Task: estimate the r2SCAN result for the Y-Sc-Ni compound Y3Sc4Ni2 [P-62m, #189].
Answer: density 4.45 g/cm³, cohesive energy 4.26 eV/atom and states at Fermi level 0.619 per eV per atom

Q: What does r2SCAN give for a (10-10)-oriented surface of Ba2NiSi3 (barium nickel silicide) [P-62m, #189] (spin-restricted)?
A: The surface energy is 0.75 J/m2.

Q: What does r²SCAN+rVV10 give for CsNbO3 (cesium niobium oxide) [R-3, #148]?
A: The volume is 17.4 Å³/atom.
Experiment gives CsNbO3 (P21/c) a volume of 18.67 Å³/atom (diffraction).

Task: estimate the r²SCAN+rVV10 result for the (110) surface of La2ThBi3 [I4/mmm].
Answer: surface energy 0.69 J/m2

Task: estimate the r2SCAN result for YNb3N6 (yttrium niobium nitride) [C2, #5].
Answer: density 5.36 g/cm³ and cohesive energy 6.39 eV/atom

Q: What does VASP (PBE) give for germanium (111) surface strained by +0.5% with arsenic, bromine and hydrogen each occupying a third of the sites?
A: The grafting energy is -0.270 eV per site.

Task: estimate the VASP (PBEsol with hybrid band edges) result for MoTe2 with 10% MoSe2, doped with 10^20.2 cm⁻³ Nb, grown at 800 °C with anion share 0.6 and 10^−0.5 bar of hydrogen, annealed at 650 °C.
Answer: log10 of the holes per cm³ 19.64, acceptor level 0.114 eV, log10 of the solubility per cm³ 21.06 and supersaturation -0.354 eV

Q: What does r²SCAN+rVV10 give for the Li-Ti-Bi compound LiTiBi [P4/nmm, #129]?
A: The largest atomic moment is 1.18 μB, the magnetisation is 0.00 T, the size of the spin polarisation at Fermi level is 0.0 % and the lead of parallel spins over the best other order is -14 meV per magnetic atom.

Q: What does r²SCAN+D4 give for a (131)-oriented surface of Li3OI [Cmcm, #63]?
A: The surface energy is 0.11 J/m2.

Q: What does r²SCAN+rVV10 give for LaTlTeSe [P3m1, #156]?
A: The density is 6.55 g/cm³, the energy above competing phases is 70 meV/atom and the cohesive energy is 4.39 eV/atom.

Task: estimate the r²SCAN+rVV10 result for Al2MgSe2S2 [R-3m, #166].
Answer: volume 19.7 Å³/atom

Q: What does VASP (PBEsol with hybrid band edges) give for BAs containing 10^18.95 Be atoms/cm³, grown at 900 °C and anion richness 1 (0 = anion-poor, 1 = anion-rich)?
A: The log10 of the holes per cm³ is 18.95 and the supersaturation is -0.128 eV.

Q: What does our DFT code (PBEsol) give for Si: the Si(001) surface with 1 Si and 4 H added, structure d87a42?
A: The energy from the start is -0.03 eV.

Q: What does r2SCAN give for ilmenite-type AgSbO3?
A: The volume is 13.8 Å³/atom.
When AgSbO3 (Fd-3m) is measured, the volume is 13.44 Å³/atom (298 K, diffraction).

Task: estimate the VASP (PBEsol) result for MoS2–WS2 mixed crystal with 20% WS2 and Ta impurities at a density of 10^17.5 cm⁻³ (growth conditions: 1025 °C, anion share 0.7) (remark: in holes, at the solubility limit).
Answer: log10 of the doping limit per cm³ 20.98

Q: What does r2SCAN give for RbBaF3 (rubidium barium fluoride) [P4/nmm, #129]?
A: The calculated least direct gap is 6.38 eV.